Computed values

Task: estimate the r²SCAN result for BaCaLa₂O₂F₆ (space group R3m).
Answer: bulk elastic modulus 92 GPa

Task: estimate the r²SCAN result for Na₅C₄S₂ (space group Cmcm) (NM calculation).
Answer: bulk elastic modulus 62 GPa

Q: What does GGA-PBEsol give for CaAlZr₆N₈ (space group P3m1)?
A: The bulk elastic modulus is 228 GPa.

When GeSe (Pnma) is measured, the bulk modulus is 37.9 GPa.
Task: estimate the r2SCAN+rVV10 result for rhombohedral germanium(II) selenide.
Answer: bulk elastic modulus 39 GPa

Q: What does r2SCAN+rVV10 give for CuAsSe₂ (space group Pnma)?
A: The bulk elastic modulus is 44 GPa.

Q: What does r2SCAN+U give for MgNi₂O₄ (space group I4₁/amd)?
A: The bulk elastic modulus is 168 GPa.

Q: What does r²SCAN give for Mg₂IrTcO₆ (space group P1)?
A: The bulk elastic modulus is 180 GPa.

Q: What does r2SCAN+rVV10 give for Cu₆Mn₁₃Ga₅Te₂₄ (space group C222)?
A: The bulk elastic modulus is 48 GPa.

Q: What does r2SCAN+rVV10 give for RbLi₂I₃ (space group Pmn2₁)?
A: The bulk elastic modulus is 13 GPa.

Q: What does r2SCAN+U give for Cs2Cu2W3O12 (space group P212121)?
A: The bulk elastic modulus is 33 GPa.

Task: estimate the r2SCAN+rVV10 result for lithium indium ditelluride (space group P4̄m2).
Answer: bulk elastic modulus 30 GPa

Task: estimate the r2SCAN+rVV10 result for double perovskite K₂NaAlH₆.
Answer: bulk elastic modulus 31 GPa